* AgInGeO4 (I-4): MACE-MPA-0 (machine-learned potential) formation energy -1.39 eV/atom
* CsK2Bi (Fm-3m): DFT-PBEsol formation energy -0.39 eV/atom
* TiSi3C4 (P3m1), uniaxial [0001] strain of +1.6%: DFT-r2SCAN lattice constant a 3.120 Å, lattice constant c 10.57 Å, density 3.359 g/cm³, mean distance to the nearest neighbour 1.914 Å, shortest distance from C to its first shell of neighbours 1.899 Å, longest distance from C to its first shell of neighbours 2.107 Å
* NiAl2 (Cmcm): DFT-r2SCAN electron-phonon coupling constant λ 0.318, electrons' mean free path at 300 K 9.296 nm
* ordered In0.4Al0.6N (R-3m), external pressure of 2.5 GPa: PET-OMat-S (machine-learned potential) volume 10.1 Å³/atom
* zinc tin phosphide (R3m): DFT-r2SCAN volume 22.6 Å³/atom
* PtPd5 (Cmmm): DFT-PBEsol density 13.78 g/cm³, mean distance to the nearest neighbour 2.737 Å, lattice constant a 3.888 Å, lattice constant b 11.64 Å, lattice constant c 3.874 Å, mean distance from the Pd site to its 12 nearest neighbours 2.744 Å
* BeAg2SiTe4 (I-4): PET-OMat-S (machine-learned potential) shear modulus (Hill average) 18.35 GPa, Young's modulus (Hill average) 48.43 GPa, elastic constant C11 64.13 GPa, elastic constant C12 36.77 GPa, elastic constant C13 37.08 GPa, elastic constant C33 54.13 GPa
* scandium fluoride (R-3c): DFT-r2SCAN volume 16.3 Å³/atom [experimental value: ScF3 (Pm-3m): volume = 16.15 Å³/atom (300 K, diffraction)]
* BaIr3B2 (P6/mmm): SG4 (remark: without LO-TO splitting) highest zone-center phonon 640 cm-1
* SbO2At (Cmcm): rVV10 density of states within about 0.2 eV of the Fermi level 0.510 states/eV per atom
* ordered Mg0.25Cd0.25Zn0.5S (I-42m): DD-RSH-CAM computed smallest direct gap 3.901 eV
* Sc4Ir3 (R-3m): SevenNet-l3i5 (machine-learned potential) volume 19.4 Å³/atom
* ordered SrS0.5Se0.5 (P4/mmm), -2.25% biaxial strain in (110), no Poisson relaxation: DFT-PBEsol energy relative to the unstrained cell 12.93 meV/atom, mean in-plane stress, positive in tension -3.425 GPa
* Cs4AuI2Cl (P2/m): DFT-r2SCAN density 4.077 g/cm³, mean distance to the nearest neighbour 3.657 Å, lattice constant a 9.134 Å, lattice constant b 5.264 Å, lattice constant c 9.141 Å, β of the conventional cell 109.4 °
* LaAuSi (I-4m2): DFT-r2SCAN resistivity at 300 K 81.0 μΩ cm